DFT results

r²SCAN predicts that cubic YbAuSb (space group F4̄3m) has a B0 of 71 GPa.

r²SCAN predicts that tetragonal Li₂CO₃ (space group P4₂mc) has a B0 of 57 GPa. In experiments on Li2CO3 (C2/c), the bulk modulus is 31.5 GPa (powder, high-pressure neutron diffraction).

r²SCAN predicts that triclinic Na₃Fe₂N₄ (space group P1̄) has a B0 of 61 GPa.

r²SCAN+rVV10 predicts that monoclinic RbNaV₂O₆ (space group C2/c) has a B0 of 41 GPa.

r²SCAN gives cubic ScPtZn₂ (space group Fm3̄m) a B0 of 141 GPa.

r²SCAN predicts that CaCuSb (space group P63/mmc) has a B0 of 58 GPa.

r²SCAN predicts that GdNiBC (space group P4/nmm) has a B0 of 162 GPa.

r²SCAN predicts that Mo3B (space group P6322) has a B0 of 261 GPa.

r²SCAN predicts that L10 PdCd has a B0 of 129 GPa.

r²SCAN predicts that orthorhombic NaPt₃O₆ (space group Cmmm) has a B0 of 188 GPa.

r²SCAN+rVV10 predicts that orthorhombic CsCaI₃ has a B0 of 18 GPa.

r²SCAN predicts that Mg2Ru4IrSi3 (space group R3m) has a B0 of 227 GPa.

r²SCAN gives trigonal Li₂HfP₂ (space group P3̄m1) a B0 of 71 GPa.

r²SCAN gives YB3O6 (space group P1) a B0 of 145 GPa.

r²SCAN predicts that NaCl-type ThS has a B0 of 124 GPa. When it is measured, the bulk modulus is 145 GPa (powder, isothermal, static compression).

r²SCAN+U predicts that Ba2WMoO6 (space group I4/mmm) has a B0 of 168 GPa.

r²SCAN gives monoclinic YSe₂ (space group P2₁/c) a B0 of 75 GPa.

r²SCAN gives NaCu2GeO4 (space group I-42m) a B0 of 106 GPa.

r²SCAN gives cubic TaCo (space group Pm3̄m) a B0 of 221 GPa.

r²SCAN+rVV10 gives orthorhombic Na₂BaCdP₂ (space group Pmc2₁) a B0 of 31 GPa.

GGA-PBE predicts that TmMg₂ Laves phase has a B0 of 44 GPa.

GGA-PBE predicts that V₂ZnC MAX phase has a B0 of 159 GPa.

r²SCAN+rVV10 gives CaSnO2(OH)2 (space group Fdd2) a B0 of 129 GPa.

r²SCAN predicts that tetragonal BaMnSi (space group P4/nmm) has a B0 of 28 GPa.